r2SCAN predicts that Sn substituting for Ge (next to 2 C and 2 Si) in Ge2Si7C [Imm2] (25% Sn) has a length of lattice vector a of 3.744 Å, a b-axis lattice constant of 3.787 Å, a length of lattice vector c of 26.69 Å, an average distance from the dopant site to its 4 nearest neighbors of 2.414 Å and a relative change in volume per atom of 2.312 %.
PBEsol gives the (100) facet of In3Ga2Te3Se2 [I4/mmm] (6.2 Å thick film) an E_surf of 0.41 J m⁻².
HSEsol predicts that the (010) facet of TaAu5 [Amm2] (4.2 Å thick film) has a calculated electronic band gap of 0.00 eV.
When Sr2SnO4 (Cmce) is measured, the optical gap is 4.6 eV (roughly, at an unstated temperature, by optical absorption). TPSSh predicts that Sr2SnO4 [P42/ncm] has a calculated max. energy gap near EF of 4.046 eV and a calculated gap between the highest occupied and lowest unoccupied levels of 4.046 eV.
EAM (force field) predicts that Ag5AuCu10 [Immm] has a shear sound speed (polycrystalline) of 1.422 km s⁻¹ and an elastic Debye temperature θD of 198.3 K.
LDA gives IrO3 [R-3c] a N(E) within ~0.4 eV of EF of 0.549 states/eV per atom.
vdW-DF-cx predicts that the (001) facet of K2TeBr4I2 [C2/m] (12.9 Å thick film) (remark: doubtful: it includes the strain energy of another functional's geometry) has an E_surf of 0.15 J m⁻².
r2SCAN gives a neutral missing Zn atom in Ca6ZnAl [C2/m] (supercell size: 32 atoms) an average outward movement of the atoms coordinating the defect site of 0.033 Å and a largest host-atom relaxation distance of 0.047 Å.
PBEsol predicts that the (001) facet of Sc5CN4 [I4/m] (6.7 Å thick film) has a N(E) within ~0.2 eV of EF of 0.381 states/eV per atom.
BEEF-vdW gives the (100) facet of AuAg2SiSe4 [I-42m] (11.5 Å thick film) an electron affinity of 5.85 eV.
r2SCAN predicts that SrBiAsO5 [P-1] has a length of lattice vector a of 5.858 Å, a b-axis lattice constant of 7.065 Å and a length of lattice vector c of 7.110 Å.
PET-MAD-S 1.6 (machine-learned potential) gives the (110) surface of Sc4ZrZn [P4/mmm] (4.5 Å film) an E_surf of 1.18 J m⁻².